First-principles data

mohite (SnCu2S3), under biaxial strain of -2.4% in the (001) plane | r²SCAN | lattice constant a 6.482 Å | lattice constant b 11.22 Å | lattice constant c 6.755 Å | density 4.884 g/cm³ | mean distance to the nearest neighbour 2.292 Å | shortest distance from Cu to its first shell of neighbours 2.263 Å; vs experimental value: SnCu2S3 (Cc): a = 6.653, b = 11.537, c = 6.665 Å (single crystal, single-crystal X-ray diffraction, on the paper's own axes); unstrained SnCu2S3 (monoclinic, Cc): density = 4.708 g/cm³ (X-ray density)
Ti2YScO6 (R32), pressure: 4.5 GPa | GGA-PBEsol | lattice constant a 5.420 Å | lattice constant c 12.65 Å | density 5.038 g/cm³ | mean distance to the nearest neighbour 2.001 Å | mean distance from the Ti site to its 6 nearest neighbours 1.980 Å